YPd₂Pb₂ intermetallic (I4/mmm) by HSE06 hybrid DFT (remark: doubtful: it includes the strain energy of another functional's geometry) → formation energy -0.51 eV per atom
strontium tin selenide (SrSn₂Se₃) (Immm), +2.4% uniaxial strain parallel to [010] by HSE06 hybrid DFT → volume per atom 29.2 Å³ per atom
Au2In2Te3S (C2) by DFT (PBEsol) → volume per atom 29.5 Å³ per atom
MgHg₄Se₂Te₃ (C2/m) by DFT (PBEsol) → D_calc 8.970 g/cm³, nearest-neighbor distance averaged over all atoms 2.862 Å, lattice constant a 13.71 Å, b-axis lattice constant 4.121 Å, cell parameter along the c axis 10.17 Å, lattice angle β of the conventional cell 118.3 deg
Sc₄FeAl₃ intermetallic (P4/mmm) by r2SCAN meta-GGA → volume per atom 18.2 Å³ per atom
TiTa₂W₄ intermetallic (C2/m) by PET-OMAD-S (machine-learned potential) (remark: without LO-TO splitting) → highest-frequency Γ mode without LO–TO splitting 249 1/cm
TlCrO₂Cl₂ (Pmm2), magnetic ordering: ferromagnetic by r2SCAN+rVV10 (remark: doubtful) → mh* (harmonic average over directions) 1.181 m0
NaAlSiS₄ (I4̄) by vdW-DF-C09 → formation energy -1.13 eV per atom
RbCrTeO₆ (P312), P = 5 GPa by mTASK → largest single-site spin moment (m_max) 1.444 μ_B
Fe2Co4AlZn (P4/nmm) by SevenNet-l3i5 (machine-learned potential) (remark: without LO-TO splitting) → highest-frequency Γ mode without LO–TO splitting 320 1/cm
Pt3TeSe3S2 (Cm), -4.5% biaxial strain in the (010) plane by OFR2 → electronic density of states near the Fermi level (within about 0.2 eV) 0.224 states/eV per atom
cesium lanthanum cadmium telluride (CsLaCdTe₃) (Cmcm), -0.75% uniaxial strain parallel to [100] by HSE06 hybrid DFT → volume per atom 41.1 Å³ per atom; vs observed: unstrained CsLaCdTe3 (Cmcm): volume 39.28 Å³/atom (293 K, diffraction)
Mo₄VCo₅ intermetallic (P4/mmm), keeping the Nb₄VCo₅ lattice by DFT (PBEsol) (remark: doubtful) → largest single-site spin moment (m_max) 0.534 μ_B
Sc₂S₂Se (Immm), sheared by +1.5% between the [001] and [100] axes by DFT (PBEsol) → me* 0.42 m0
WPd₂Ni₂ intermetallic (C2/m) by OFR2 → computed VBM–CBM gap 0.00 eV
Ba₄Ag₈SnBiAs₆ (I4̄2m) by DFT (PBEsol) → electronic density of states near the Fermi level (within about 0.4 eV) 0.311 states/eV per atom
Ba₂Mo₂CO₅ (P4/mmm) by HSE12s → computed VBM–CBM gap 0.00 eV
Ni₇AuIn₄ intermetallic (P6̄m2) by PET-OMat-S (machine-learned potential) → formation energy 0.02 eV per atom
BaCuSO (Pmmm), +1.5% uniaxial strain parallel to [001] by r2SCAN meta-GGA → electronic density of states near the Fermi level (within about 0.2 eV) 0.388 states/eV per atom, average electron speed at the Fermi level 4.478 10⁵ m/s
Na₂Li₂TiS₂O₂ (C2/m) by r2SCAN meta-GGA → volume per atom 13.8 Å³ per atom
Pt₄FeZn₃ intermetallic (I4/mmm) by SevenNet-l3i5 (machine-learned potential) → lowest optical phonon frequency at Γ (imaginary shown as negative) 56.86 1/cm
cobalt nickel selenide (CoNi₃Se₄) (P4̄3m) by DFT-LDA → electronic density of states near the Fermi level (within about 0.2 eV) 0.842 states/eV per atom, spin polarisation near the Fermi level 19.41 %, G_VRH 22.45 GPa, Hill-averaged Young's modulus 58.91 GPa, C11 84.80 GPa, C12 35.97 GPa
PbI₂ (lead iodide), two-dimensional crystal by DFT-LDA → ionization potential 6.38 eV
TiNi₇ intermetallic (P6̄m2) by DFT (PBEsol) → C33 388.2 GPa, C44 68.10 GPa, largest single-site spin moment (m_max) 0.329 μ_B, isotropic Poisson ratio (VRH) 0.334, aggregate compressional wave velocity VP 6.139 km/s, S-wave velocity of the polycrystalline material 3.067 km/s